DFT results

RuNi16Mn15 [#225] by r²SCAN => theoretical band gap 0.00 eV
Cu3Ir [#221] by r²SCAN => theoretical band gap 0.00 eV
W2O13P3 [#14] by r2SCAN+U => theoretical band gap 1.23 eV
molybdenum sulfide selenide [#164] by HSE => theoretical band gap 1.21 eV [observed: MoSeS (P3m1): optical gap = 1.78 eV (film, 1 layer, 0 K, photoluminescence of the neutral exciton)]
zinc-blende InAs [F-43m], start: HSE06 by GW (G₀W₀@HSE06) => theoretical band gap 0.52 eV [observed: band gap = 0.35 eV (300 K)]
AlCo2O4 [#74] by r²SCAN => theoretical band gap 1.15 eV
Sc2Ir5GeB2 [P4/mbm] by r²SCAN => theoretical band gap 0.00 eV
RuAsS [#4] by HSE => theoretical band gap 0.75 eV [observed: RuAsS (arsenopyrite type, P21/c): optical gap = 1.2 eV (298 K, approximate, diffuse reflectance)]